In the lab, unstrained ZnS (4-layer polytype, P63mc) shows a volume of 19.81 Å³/atom (diffraction). With Stillinger-Weber (force field), we obtain for ZnS in P3m1 (-1.2% biaxial strain in the (0001) plane) a volume of 19.6 Å^3/atom.
Calculations on tetragonal Fe6CoPt in P4/mmm (+3% biaxial strain in the (001) plane) with PBEsol yield a volume of 12.0 Å^3/atom.
As measured, unstrained FePO4 (P3121) has a volume of 13.62 Å³/atom (173 K, diffraction). Calculations on CrVO4-type FePO4 (-2% biaxial strain in the (001) plane) with PBE yield a volume of 11.0 Å^3/atom.
With MACE-MPA-0 (machine-learned potential), we obtain for Sn2PbSi5 in Cm a volume of 26.1 Å^3/atom.
With PBEsol, we obtain for tetragonal Mn3Ru3In2C2 in P-4m2 a volume of 12.6 Å^3/atom.
As measured, unstrained ZnSiO3 (C2/c) has a volume of 11.05 Å³/atom (diffraction). With PBEsol, we obtain for ZnSiO3 in Cm (+2% uniaxial strain along [001]) a volume of 10.0 Å^3/atom.
Calculations on tetragonal NiPt6Si in P4/mmm with PBEsol yield a volume of 14.2 Å^3/atom.
With PBE+U, we obtain for monoclinic Na4Eu2SnAs4 in Cc a volume of 28.6 Å^3/atom.
With MACE-MPA-0 (machine-learned potential), we obtain for tetragonal Ag2PdPbO4 in I-4m2 (at 3 GPa) a volume of 13.7 Å^3/atom.
Experiment gives NiSb (P63/mmc) a volume of 17.28 Å³/atom (diffraction). Calculations on cubic NiSb in F-43m with rSCAN yield a volume of 22.6 Å^3/atom.
Calculations on MnFePd6 in P4/mmm (-0.75% biaxial strain in the (001) plane) with PET-OMat-S (machine-learned potential) yield a volume of 14.8 Å^3/atom.
With PBE, we obtain for monoclinic IrCo2 in C2/c a volume of 12.2 Å^3/atom.
With PBE, we obtain for tetragonal HfSnSe4 in P-4m2 (at 1.5 GPa) a volume of 25.1 Å^3/atom.
Calculations on orthorhombic TlGaZr2O6 in Amm2 with PBE yield a volume of 15.0 Å^3/atom.
Calculations on rhombohedral K4ZnCSe in R3m with LDA yield a volume of 28.4 Å^3/atom.
With PET-OMat-S (machine-learned potential), we obtain for monoclinic CoRu3Si4 in Pm a volume of 13.2 Å^3/atom.
Calculations on monoclinic LaScTa2S8 in Cm with MACE-MPA-0 (machine-learned potential) yield a volume of 24.3 Å^3/atom.
With PBE, we obtain for γ-TiAl in P4/mmm a volume of 16.2 Å^3/atom.
With r2SCAN, we obtain for trigonal Ga2AlPAs2 in P3m1 a volume of 22.1 Å^3/atom.
Calculations on tetragonal PbSb2Te4 in I-4m2 with PBE yield a volume of 36.0 Å^3/atom.
As measured, unstrained InSb (F-43m) has a volume of 33.98 Å³/atom (diffraction). Calculations on zinc-blende InSb in F-43m (-0.5% uniaxial strain along [001]) with PBE yield a volume of 36.5 Å^3/atom.
Calculations on rhombohedral Na3Li2F5 in R-3m (+1.5% uniaxial strain along [0001]) with PBEsol yield a volume of 10.7 Å^3/atom.
Calculations on rhombohedral TaSi4C5 in R3m with PBE yield a volume of 11.3 Å^3/atom.
When AgCd (Pm-3m) is measured, the volume is 18.46 Å³/atom (diffraction). With r2SCAN, we obtain for AgCd in Fd-3m a volume of 18.8 Å^3/atom.